ZnHg2SeTe2 in Imm2, orthorhombic, -2.4% strain applied along the [100] axis
functional: DFT (PBEsol)
remark: without LO-TO splitting
highest phonon wavenumber at q = 0 (without LO–TO splitting): 183 cm^-1

BiNbLu2O8 in C2, monoclinic
functional: SevenNet-0 (machine-learned potential)
lowest optical-branch frequency at the BZ center (negative for an imaginary mode): 78.53 cm^-1

Cu2ZnSnSe4 in P-42m
functional: MACE-MPA-0 (machine-learned potential)
average volume per atom: 24 Å^3/atom
experiment: Cu2ZnSnSe4 (I-42m): volume 22.93 Å³/atom (diffraction)

Sn7Ge in Cm, at 4 GPa
functional: DFT (r2SCAN)
distance from Ge to its farthest first-shell neighbor: 2.655 Å
relative change in volume ΔV/V0: -7.191 %

InCu2Ca in Fm-3m, cubic
functional: WC
computed band gap Eg: 0.0 eV

platinum digermanide in Pnnm, orthorhombic, [001] axis strained by +3.6%, remaining dimensions unchanged
functional: DFT (PBEsol)
lowest optical-branch frequency at the BZ center (negative for an imaginary mode): 73.86 cm^-1

Ga2InN2Sb in Imm2, orthorhombic
functional: optB88-vdW
computed band gap Eg: 0.0 eV

ZnMnSi in I4/mmm, tetragonal
functional: DFT (PBEsol)
lowest optical-branch frequency at the BZ center (negative for an imaginary mode): 79.71 cm^-1

PbMgGeO4 in Pmc21, orthorhombic
functional: r2SCAN+rVV10
average volume per atom: 13 Å^3/atom

Zn3Cd3S2Se4 in P3m1, trigonal, +0.8% strain applied along the [1-100] axis
functional: M06-SX
computed lowest direct band-gap energy E_dir: 1.862 eV

NiGeO3 in R-3, rhombohedral
functional: TASK
conduction-band effective mass: 1.83 m0

AlHfSi in P-62m, hexagonal
functional: hybrid DFT (HSE06)
mean density of states in a window of roughly ±0.2 eV centred on EF: 0.483 states/eV per atom

Mo4Ta in I4/m, tetragonal
functional: CHGNet 0.3.0 (machine-learned potential)
average volume per atom: 16 Å^3/atom

Cu2ZnSnS3Se in P1, -1% uniaxial strain along [010]
functional: DFT (r2SCAN)
lowest optical-branch frequency at the BZ center (negative for an imaginary mode): 70.82 cm^-1

TiBiTe2 in P-6m2
functional: DFT (LDA)
remark: without LO-TO splitting
highest phonon wavenumber at q = 0 (without LO–TO splitting): 315 cm^-1

Cu2BeBr4 in I-42m, tetragonal
functional: DFT (r2SCAN)
⟨ε∞⟩: 3.968
long-wavelength refractive index n∞ averaged over polarisation directions: 1.992
birefringence (ne − no): -0.010

MgTa2O6 in C2/m
functional: SevenNet-0 (machine-learned potential)
average volume per atom: 13 Å^3/atom
experiment: MgTa2O6 (P42/mnm): volume 11.38 Å³/atom (diffraction)

silicon dioxide in I-42d, tetragonal, +1% strain applied along the [110] axis
functional: SCAN+rVV10
average volume per atom: 15 Å^3/atom
experiment: unstrained SiO2 (P3221): volume 12.54 Å³/atom (diffraction)

Sr2BaS3 in P-3m1, trigonal
functional: DFT (PBEsol)
average volume per atom: 28 Å^3/atom

Hg4ZnMgSe4Te2 in Cm, monoclinic
functional: DFT (r2SCAN)
average volume per atom: 30 Å^3/atom

CaSbNO2 in Ima2, orthorhombic
functional: mBJ
computed lowest direct band-gap energy E_dir: 1.784 eV

PdNi2Ge4 in R-3m, +1.5% biaxial strain in the (0001) plane
functional: DFT (r2SCAN)
mean density of states in a window of roughly ±0.2 eV centred on EF: 0.320 states/eV per atom
total energy per atom referenced to zero strain: 5.557 meV/atom
direction-averaged in-plane stress σip (positive for tension): 3.817 GPa

NiLaCa2Sr in P4/mmm, tetragonal, (100) biaxial strain, ε∥ = -2.25%, ε⊥ = 0
functional: DFT (r2SCAN)
mean nearest-neighbor separation: 2.972 Å
minimum first-shell distance around Sr: 3.867 Å
distance from Sr to its farthest first-shell neighbor: 4.090 Å

ordered GaP0.4As0.6 in Imm2, orthorhombic
functional: OFR2
formation energy from the elements: -0.4 eV atom⁻¹